DFT-r2SCAN run on BiSbSe3 in Immm, #71 finished: D_calc = 6.827 g cm⁻³, nearest-neighbor distance averaged over all atoms = 2.864 angstrom, unit-cell edge length a = 4.114 angstrom, unit-cell edge length b = 6.033 angstrom, c lattice constant = 22.25 angstrom, mean bond length between the Se site and its 6 nearest neighbours = 3.044 angstrom
DFT-PBEsol run on strontium zinc tungstate in P2_1/c, #14, uniaxial strain ε = +0.75% along [010] finished: E_strain = 0.293 meV atom⁻¹, σ (uniaxial, tension positive) = 1.110 GPa
SevenNet-l3i5 (machine-learned potential) run on RuCo2TiSi8 in P4/mmm finished: softest optical mode frequency at q = 0 (negative if unstable) = -76.24 1/cm
DFT-PBE run on indium aluminum antimonide InAl5Sb6 in P31m, #157, (10-10) plane strained biaxially by -1.2% finished: volume per atom = 30.7 Å³/atom
DFT-PBE run on Rb-Hg compound Rb5Hg3 in P3m1, #156 finished: enthalpy of formation = -0.11 eV per atom
HSE06@PBE run on GeHfO8Zr2 in Cm, #8 finished: theoretical direct gap E_g,dir = 5.459 eV
DFT-PBEsol run on platinum diselenide, two-dimensional crystal, in-plane uniaxial ε = +1.2%, ⊥ shortest lattice translation finished: electron affinity (EA) = 4.38 eV
DFT-r2SCAN run on Y-Mg-Ag compound Y2Mg3Ag5 in Amm2, #38 finished: density of electronic states g(E) within roughly 0.2 eV on either side of the Fermi level = 0.619 states/eV per atom
SCAN run on indium gallium aluminum oxide In2GaAlO6 in P-6m2, #187, uniaxial strain ε = -0.8% along [0001] (remark: doubtful) finished: harmonic average of the effective mass of holes over crystal directions = 1.950 m0
WC run on gallium nitride in P6_3/mmc, #194, at 1.5 gigapascals finished: CBM effective mass = 0.19 m0; vs experimental value: GaN (wurtzite, P63mc) at ambient pressure: electron mass = 0.2 m_e (300 K)
DFT (LDA) run on gallium aluminum nitride Ga2AlN3 in P3m1, #156 finished: unit-cell edge length a = 3.129 angstrom, c lattice constant = 7.661 angstrom, D_calc = 5.328 g cm⁻³, nearest-neighbor distance averaged over all atoms = 1.904 angstrom
DFT-PBEsol run on scandium gallium aluminum oxide ScGaAl2O6 in R3, #146, (0001) plane strained biaxially by +4.5% finished: volume per atom = 10.2 Å³/atom
DFT-PBE run on Nb-Mo compound NbMo in R-3m, #166 finished: enthalpy of formation = 0.26 eV per atom
DFT-PBEsol run on GeHfN4Si in Cm, #8 (remark: doubtful) finished: enthalpy of formation = -0.75 eV per atom
DFT-PBE run on titanium iridium silicide Ti3IrSi4 in Pm, #6, +1% (001) biaxial strain, out-of-plane dimension fixed finished: density of electronic states g(E) within roughly 0.2 eV on either side of the Fermi level = 0.557 states/eV per atom, E_strain = 3.401 meV atom⁻¹, mean in-plane stress σ_∥ (positive = tensile) = 3.616 GPa
DFT-PBEsol run on S5SeSn6 in Amm2, #38 finished: unit-cell edge length a = 12.21 angstrom, unit-cell edge length b = 4.065 angstrom, c lattice constant = 11.36 angstrom, D_calc = 5.606 g cm⁻³, nearest-neighbor distance averaged over all atoms = 2.613 angstrom, shortest center-to-vertex distance in the Se coordination polyhedron = 2.728 angstrom
r2SCAN+D3(BJ) run on ordered MoS1.5Te0.5 in P3m1, #156, (0001) plane strained biaxially by -1.5% finished: harmonic average of the effective mass of holes over crystal directions = 1.151 m0, E_strain = 7.199 meV atom⁻¹, mean in-plane stress σ_∥ (positive = tensile) = -3.935 GPa
DFT-PBEsol run on GeO8SiZn4 in P3m1, #156 finished: harmonic average of the effective mass of holes over crystal directions = 1.308 m0, Voigt–Reuss–Hill shear modulus = 29.68 GPa, Hill Young's modulus E_H = 82.92 GPa, elastic tensor component C11 = 150.6 GPa, elastic tensor component C12 = 121.5 GPa
MACE-MPA-0 (machine-learned potential) run on face-centered cubic tungsten finished: volume per atom = 16.8 Å³/atom; vs experimental value: W (Im-3m): volume = 15.85 Å³/atom (298 K, diffraction)
HSE06@PBE run on AgH8Li2N4Na in C2, #5 finished: theoretical E_g = 3.50 eV
PET-MAD-S 1.6 (machine-learned potential) run on CdBe4SSe4 in Imm2 finished: bulk elastic modulus = 74 GPa
DFT-PBE run on potassium cadmium trichloride in Pm-3m, #221 finished: theoretical direct gap E_g,dir = 2.455 eV
DFT (LDA) run on Sn2GeSi5 in Pm, +1.5% biaxial strain in the (100) plane finished: volume per atom = 23.7 Å³/atom
DFT-PBEsol run on yttrium nickel boride Y3Ni13B2 in P6/mmm, #191, at 1.5 gigapascals finished: volume per atom = 12.2 Å³/atom
DFT-PBE run on cubic ZrO2 in Fm-3m finished: enthalpy of formation = -3.32 eV per atom; vs experimental value: ZrO2 (phase not stated): formation enthalpy = -1101.3 kJ/mol (298 K)
DFT-PBEsol run on Pt-Zn-Ag compound Pt2ZnAg in P4/mmm, #123, (001) plane strained biaxially by -3% finished: relative change in the (001) interplanar spacing = 4.358 %
DFT (LDA) run on ordered In0.75Ga0.25As in P-43m, #215, lattice parameters set to In3GaSb4 values (remark: doubtful; without LO-TO splitting) finished: highest optical phonon frequency at Γ = 156 1/cm
MACE-MPA-0 (machine-learned potential) run on AsClCu2 in P3m1, #156, (0001) plane strained biaxially by +1% finished: volume per atom = 17.9 Å³/atom
DFT-PBEsol run on hafnium titanium vanadium oxide Hf2TiVO8 in C2/m, #12 finished: unit-cell edge length a = 9.334 angstrom, unit-cell edge length b = 6.171 angstrom, c lattice constant = 4.664 angstrom, D_calc = 7.217 g cm⁻³, nearest-neighbor distance averaged over all atoms = 1.961 angstrom, lattice parameter β (conventional cell) = 90.64 deg
DFT-PBE run on delta-hafnium nitride finished: elastic tensor component C44 = 120.1 GPa, ν_H = 0.255, polycrystalline longitudinal elastic wave velocity v_l = 5.948 km s⁻¹, v_t (polycrystal) = 3.412 km s⁻¹, elastic Debye temperature θ_D = 497.7 K; vs experimental value: C44 = 150 GPa (rock salt), Poisson's ratio = 0.25 (cubic), Debye temperature = 421 K (B1, calorimetric, computed per mole of metal atoms, not per mole of all atoms, low-temperature specific heat)
SevenNet-l3i5 (machine-learned potential) run on epsilon-FeSi in P213 finished: enthalpy of formation = -0.55 eV per atom; vs experimental value: formation enthalpy = -18.8 kcal/mol (293 K, aluminium solution calorimetry)
r2SCAN+rVV10 run on platinum palladium silicide PtPdSi2 in Pmn2_1, #31, shear strain of +3.38% between the [001] and [100] directions finished: density of electronic states g(E) within roughly 0.2 eV on either side of the Fermi level = 0.221 states/eV per atom